SnMnO$_4$ (space group I4$_1$md, no. 109) / derived from a Pourbaix diagram (r2SCAN+U, with tabulated energies of ions and oxides) / largest driving force per Mn atom to decompose in water at pH 0 from 1.23 to 1.8 V 1.04 eV
ilmenite-type MnNiO$_3$ (space group R$\bar{3}$, no. 148) / derived from a Pourbaix diagram (r2SCAN+U, with tabulated energies of ions and oxides) / largest driving force per Mn atom to decompose in water at pH 0 from 1.23 to 1.8 V 1.48 eV
MnNbO4 (space group P-1), pH: 0 / derived from a Pourbaix diagram (r2SCAN, with tabulated energies of ions and oxides) / largest driving force per Mn atom to decompose in water at pH 0 from 1.23 to 1.8 V 1.42 eV
TaMnO$_4$ (space group P$\bar{1}$, no. 2) / derived from a Pourbaix diagram (r2SCAN+U, with tabulated energies of ions and oxides) / largest driving force per Mn atom to decompose in water at pH 0 from 1.23 to 1.8 V 1.44 eV
MnWO₅ (space group P-1, triclinic) / derived from a Pourbaix diagram (r2SCAN+rVV10, with tabulated energies of ions and oxides) / largest driving force per Mn atom to decompose in water at pH 0 from 1.23 to 1.8 V 1.07 eV